Computed values

According to DFT (PBE), neutral antisite tin on the antimony sublattice (Sn_{Sb}) in a sheet of SnScSbTe₄ (28-atom supercell) has a calculated largest energy gap near the Fermi level of 0.524 eV and a calculated HOMO-LUMO gap of 0.000 eV.
According to DFT (PBEsol), the (100) surface of SnSi2 (I41/amd) (6.1 Å film, hydrogen-capped) has an E_vac − E_VBM of 4.5 eV.
At the DFT (PBE) level, SrCaC₂H₄O₆Cl₂ (Cm) (remark: doubtful: it includes the strain energy of another functional's geometry) shows an energy of mixing ΔE_mix (reference states: CaCH₂O₃Cl and SrCH₂O₃Cl, both in space group C2/m) of 1.324 meV per atom.
According to PET-OMat-S (machine-learned potential), a neutral tantalum monovacancy (V_{Ta}) in a sheet of tantalum disulphide (in the sulfur-rich limit, using a cell of 36 atoms) has a formation energy of 2.2 eV.
According to MACE-MPA-0 (machine-learned potential), Zn2InAl3O8 (Cm) has a formation enthalpy of -2.4 eV/atom.
According to PET-OMAD-S (machine-learned potential), Hf substituting for Ti in tetragonal PbTiO3 (P4mm) (1 in 6) has a substitutional energy of -1.0 eV.
According to r2SCAN meta-GGA, SnSi₂Ge (Cm) (remark: doubtful: it includes the strain energy of another functional's geometry) has an energy of mixing ΔE_mix (reference states: SnSi₃ and SnGe₃, both in space group R3m) of 12.31 meV per atom.
According to DFT (PBEsol), TaGa₂Al (I4̄m2) has a lowest optical phonon frequency at Γ (imaginary shown as negative) of 102.2 cm^-1.
According to HSE06 hybrid DFT, the (100) surface of InAl2SbAs2 (Imm2) (8.4 Å film) has an E_vac − E_CBM of 3.8 eV.
At the WC level, a (100) slab of AgCuIn₄ (film thickness ~10 Å) shows a work function of 4.0 eV.
At the DFT (PBEsol) level, a neutral silicon monovacancy (V_{Si}) (next to 1 Mo, 5 Si and 4 W) in W₂MoSi₆ (Fmmm) (27-atom supercell) shows a mean radial shift ⟨Δr⟩ of the defect's first neighbours (negative if inward) of -0.012 Å and a largest atomic shift in the host crystal of 0.126 Å.
According to PBE0@PBE, Ba₂SrSn₃O₉ (P3̄m1) has a calculated bandgap energy of 2.9 eV.
According to vdW-DF2, a sheet of alpha-MoO3 (Pnma) (2 layers) has a calculated bandgap energy of 1.7 eV. Experimentally, bulk MoO3 (orthorhombic alpha-MoO3, Pnma) has a band gap of 3.2 eV.
According to WC, the (100) face of MnVO₄ (Pmn2₁) (slab thickness = 5.7 Å) (remark: doubtful: it includes the strain energy of another functional's geometry) has a surface formation energy of 0.9 J/m^2.
At the r2SCAN meta-GGA level, Pd₅Pt₇Zn₂Al₂ (I4̄2m) (remark: doubtful: it includes the strain energy of another functional's geometry) shows a formation enthalpy of -0.5 eV/atom.
According to SCAN, CdAl₂SO₃ (R3̄m) (remark: doubtful: it includes the strain energy of another functional's geometry) has a formation enthalpy of -2.2 eV/atom.